Calculated properties

1. K3CuF5 [C2/c]: r2SCAN calculated band-gap energy 2.08 eV
2. strontium orthotitanate (Sr₂TiO₄) [Pnma, orthorhombic]: r2SCANh calculated band-gap energy 5.10 eV [measured: Sr2TiO4 (I4/mmm): band gap = 3.5 eV (powder, UV-Vis against BaSO4)]
3. NaInTe₂ [I4̄2d, tetragonal]: HSE06 calculated band-gap energy 2.11 eV
4. Pb₃Sb₄O₁₃ [R3m, rhombohedral]: r2SCAN calculated band-gap energy 1.48 eV
5. K2CoZrO4 [I-4]: r2SCAN+U calculated band-gap energy 3.02 eV
6. SmLuO₃ [P2₁/m, monoclinic]: PBE (remark: 4f levels left out) calculated band-gap energy 4.03 eV
7. K2TiIrO6 [Fm-3m]: r2SCAN+U calculated band-gap energy 0.00 eV
8. TiVAl₂ [P4/mmm, tetragonal]: r2SCAN calculated band-gap energy 0.00 eV